DFT results

Within HSE12s, orthorhombic Pt3Si is found to have a near-Fermi-level density of states (DOS, window half-width ≈ 0.4 eV) of 0.219 states/eV per atom.
The point defect Se_N in rock salt ZrN (Fm-3m, no. 225) (1 out of 27) was studied in r2SCAN+D3(BJ)-ATM, where its substitution energy equals 4.4 eV.
A (11-20) slab of RuCoNi2 (P-6m2, no. 187) (thickness t = 3.8 Å) was studied in BEEF-vdW, where its near-Fermi-level density of states (DOS, window half-width ≈ 0.2 eV) equals 1.675 states/eV per atom, its spin polarization near the Fermi level equals -50.66 % and its maximum atom-resolved spin moment equals 1.905 Bohr magnetons.
A (10-10) slab of ZnCN2 (R-3m, no. 166) (thickness t = 9.3 Å) was studied in HSE06, where its computed band gap Eg equals 2.1 eV. Measurements on bulk ZnCN2 (I-42d) find a band gap of 4.32 eV (indirect gap).
Within r2SCAN, the point defect V_Na^× (site 2 of 2) in Na2TlInS4 (P2/m, no. 10) (supercell size: 32 atoms) is found to have a total spin moment per cell of 1 Bohr magnetons and a maximum atom-resolved spin moment of 0.085 Bohr magnetons.
A (11-20) slab of hexagonal Gd2O2S (P-3m1, no. 164) (thickness t = 7.6 Å) was studied in HSE06, where its ionisation energy equals 5.0 eV.
Sc2BiSbSe6 (Cm, no. 8) was studied in LDA, where its E_f equals -1.0 eV atom⁻¹.
Within HSE12s+SOC, a (11-20) slab of BaMgAuZn (R3m, no. 160) (thickness t = 4.7 Å) is found to have a computed band gap Eg of 0.0 eV.
CaHgBr2 (R-3m, no. 166) was studied in PBEsol, where its lowest optical-branch frequency at the BZ center (negative for an imaginary mode) equals 14.81 cm⁻¹.
Ca2CdAg (P4/mmm, no. 123) was studied in HSE06, where its computed band gap Eg equals 0.0 eV.
Ge2TiSiO8 (Pmmm) was studied in SevenNet-0 (machine-learned potential), where its polycrystalline transverse sound velocity equals 4.964 km s⁻¹ and its elastic-constant Debye temperature TD equals 774.8 K.
Hf2Ru (P4/mmm, no. 123) was studied in PBEsol, where its near-Fermi-level density of states (DOS, window half-width ≈ 0.2 eV) equals 0.692 states/eV per atom.